We ran MS2 on Mo5Ge3 (P63/mcm) and found that its lattice parameter a is 7.374 Å and its cell length c is 5.094 Å.

We ran revTPSS on tetragonal PdS and found that its lattice parameter a is 6.442 Å and its cell length c is 6.635 Å. Experiment gives it a = 6.43, c = 6.63 Å (tetragonal).

We ran vdW-DF3-opt2 on AlB2-type CrB2 and found that its C33 is 447 GPa, its C44 is 156 GPa and its C66 is 238 GPa. In the lab, it shows a C33 of 343.3 GPa (single crystal, 300 K, rectangular parallelepiped resonance), a C44 of 143.1 GPa (single crystal, 300 K, rectangular parallelepiped resonance) and a C66 of 233.2 GPa (single crystal, 300 K, rectangular parallelepiped resonance).

We ran B3LYP on rock-salt CaS and found that its calculated lowest direct bandgap is 4.79 eV. Experiment gives CaS (Fm-3m) a smallest direct gap of 5.3 eV.

When greenockite (CdS) is calculated with revTPSS, the calculated energy gap is 1.30 eV. Experimentally, it has a band gap of 2.42 eV (bulk).

When A15 V3Si (Pm-3n) is calculated with PBE0, the spin magnetic moment of V is 0.00 Bohr magnetons.

We ran rev-vdW-DF2 on Ba6SbB3S12 (P21/c) and found that its enthalpy of formation is -1.52 eV/atom.

We ran PBEsol on CdCl2-type CoCl2 (remark: of the electrons alone, at long wavelengths) and found that its refractive index is 3.39 and its refractive index anisotropy (Δn) is 2.64. In the lab, it shows a refractive index of 1.51 (at 630 nm).

When cubic ThO2 is calculated with HSE06, corrected for spin-orbit coupling, the calculated energy gap is 6.11 eV. Experiment gives it a band gap of 5.5 eV (approximate).

When VRu2Si (Fm-3m) is calculated with optB88-vdW, the calculated energy gap is 0.00 eV.

We ran B3LYP on ZnSeO3 (Pbca) and found that its enthalpy of formation is -1.15 eV/atom. Experimentally, ZnSeO3 (phase not stated) has a formation enthalpy of -155.9 kcal/mol (298 K).

We ran vdW-DF-cx on delafossite PdCoO2 and found that its C33 is 564 GPa, its C44 is 58.2 GPa and its C66 is 100 GPa.